Simulation summary

[HSE06] A15 tungsten, Pd_W (12-fold site), 1 in 32: density of states within about 0.4 eV of the Fermi level = 0.341 states/eV per atom
[HSEsol] TiVO4 (space group Imm2), (010) surface, 9.4 Å film: electron affinity = 4.34 eV
[MACE-MPA-0+D3(BJ) (machine-learned potential)] Y4ScAlO9 (space group P21/c): transverse speed of sound in a polycrystal = 3.424 km/s, elastic Debye temperature = 469.7 K
[LDA] CdHgOSe (space group Pca21), (100) surface, 13.4 Å film (remark: doubtful: it includes the strain energy of another functional's geometry): surface energy = 0.49 J/m²
[GW (G0W0@r²SCAN)] scheelite-type barium molybdate (space group I4₁/a): computed smallest direct gap = 6.652 eV [observed: optical gap 4.43 eV (at an unstated temperature, by optical absorption, on a single crystal)]
[PBEsol] monoclinic Ga2 In3 Sn2 (space group C2/m): volume = 23.7 Å³ per atom
[PBEsol] monoclinic Ge2 Si3 (space group C2/c), (100) facet, 8.7 Å film, hydrogen-capped: ionization potential = 4.98 eV
[LDA] orthorhombic La2 O1 S2 (space group Ibam), Se_O, 1 in 6 (remark: doubtful: it includes the strain energy of another functional's geometry): substitution energy = 5.63 eV
[PBEsol] monoclinic Al2 Cs2 P2 S1 (space group C2/m), (010) facet, 9.9 Å film: ionization potential = 3.81 eV
[SCAN+rVV10] orthorhombic Au3 Sb2 (space group Ibam), (010) facet, 22.7 Å film: work function = 4.82 eV
[PET-OMat-S (machine-learned potential)] monoclinic C1 Se5 Y6 (space group C2/m), neutral V_Se (site 2 of 3), 36-atom cell, from the pure elements: formation energy = 3.99 eV
[PBEsol] tetragonal Pt3 Ru1 (space group P4/mmm), (110) facet, 5.8 Å film: work function = 5.56 eV
[LDA] tetragonal Ge2 Ti1 Zr2 (space group P4/mbm), (101) facet, 11.6 Å film (remark: doubtful: it includes the strain energy of another functional's geometry): surface energy = 2.31 J/m²
[PBEsol] monoclinic Hf4 O1 (space group C2/c): density of states within about 0.4 eV of the Fermi level = 0.612 states/eV per atom
[HISS] Ca2RuIr3Si4 (space group P-4m2), Pd substituting for Ru, 1 in 4: density of states within about 0.4 eV of the Fermi level = 0.297 states/eV per atom
[HISS] tetragonal Cu1 Nb3 (space group P4/nmm), neutral V_Cu, 32-atom cell: density of states within about 0.4 eV of the Fermi level = 0.701 states/eV per atom